Simulation summary

Compound; Space group; Case; lab value; Theory; Remark; top zone-centre optical mode [1/cm]
Ba2 Ga3 In1; Cm, no. 8; -; -; PET-OMat-S (machine-learned potential); without LO-TO splitting; 152
Nb1 O4 Y1; P2/c, no. 13; -; Nb1 O4 Y1 (M fergusonite (monoclinic), C2/c): highest zone-centre phonon = 815 cm⁻¹ (powder, Raman-active modes only, Raman spectroscopy); HSE06; without LO-TO splitting; 825
Al1 O6 W1 Y1; P312, no. 149; -; -; PET-MAD-S 1.6 (machine-learned potential); without LO-TO splitting; 815
InGaAl2O6; R-3; -; -; PET-OMAD-S (machine-learned potential); without LO-TO splitting; 681
Al3 N1 P2; Imm2, no. 44; at 10 GPa; -; PBEsol; without LO-TO splitting; 720
Co2 Hf1 Si2; I4/mmm, no. 139; -1% biaxial strain in the (110) plane; -; HSE06; without LO-TO splitting; 553
SnSi2Ge3; Imm2; -; -; PET-OMAD-S (machine-learned potential); without LO-TO splitting; 386
Al1 Co2 La1; R3̄m, no. 166; on the lattice of LaPd2Al; -; HSE06; without LO-TO splitting; 294
Ca3 Mg1 O4; P4̄3m, no. 215; on the lattice of MgCd3O4; -; r2SCAN; without LO-TO splitting; 521
Ge3 Sn2; Imma, no. 74; -; -; PBEsol; without LO-TO splitting; 242
Ca1 O1; P6₃/mmc, no. 194; -; Ca1 O1 (Fm-3m): highest zone-centre phonon = 311 cm⁻¹; PET-OMAD-S (machine-learned potential); without LO-TO splitting; 378
Mo1 S1 Se3 V1; P3m1, no. 156; on the lattice of NbMoSSe3; -; r2SCAN+D3(BJ); without LO-TO splitting; 424